- VSiSb (P4/nmm): PBEsol average volume per atom 16.0 Å^3/atom
- tetragonal Cd<sub>4</sub>ZnS<sub>5</sub> (I-4m2): r²SCAN average volume per atom 24.1 Å^3/atom
- rhombohedral Cd<sub>3</sub>HgSb<sub>4</sub>As<sub>4</sub> (R3m), (0001) in-plane biaxial strain of +4.5%: r2SCAN-L average volume per atom 28.7 Å^3/atom
- Hf2ZrS2Se4 (C2/m), -1% biaxial strain in the (001) plane: HSE06+D3(BJ) average volume per atom 22.7 Å^3/atom
- Ti3Ir2NiAl3 (P-62m), +4.5% biaxial strain in the (0001) plane: r2SCAN+rVV10 average volume per atom 15.4 Å^3/atom
- cubic InAl<sub>3</sub>P<sub>4</sub> (P-43m): BEEF-vdW average volume per atom 22.1 Å^3/atom
- Ir4Bi4Se3S (R3): PBEsol average volume per atom 20.4 Å^3/atom
- hexagonal Ti<sub>2</sub>Ge (P6<sub>3</sub>/mmc): HSE06 average volume per atom 15.4 Å^3/atom
- cubic YPdAs (F-43m): rSCAN average volume per atom 21.3 Å^3/atom
- monoclinic BiSCl (bismuth thiochloride) (P2<sub>1</sub>/m): r2SCAN+rVV10 average volume per atom 28.2 Å^3/atom; vs measured: BiSCl (Pnma): volume = 25.79 Å³/atom (diffraction)
- Sr6AlFeO2 (Fm-3m): MACE-MPA-0 (machine-learned potential) average volume per atom 28.3 Å^3/atom
- orthorhombic Rb<sub>3</sub>AuI<sub>4</sub> (Cmmm): r²SCAN average volume per atom 49.8 Å^3/atom
- orthorhombic CdHgSTe (Pmm2): r2SCAN+SOC average volume per atom 30.0 Å^3/atom
- tetragonal Ga<sub>4</sub>NP<sub>2</sub>As (I-42m): PET-OMAD-S+D3(BJ) (machine-learned potential) average volume per atom 17.5 Å^3/atom
- orthorhombic W<sub>3</sub>Ta<sub>8</sub>Mo (Immm), external pressure of 8 GPa: r2SCAN+SOC average volume per atom 16.6 Å^3/atom
- hexagonal Mg<sub>2</sub>ZnBN<sub>3</sub> (P6<sub>3</sub>/mmc): SevenNet-0 (machine-learned potential) average volume per atom 12.4 Å^3/atom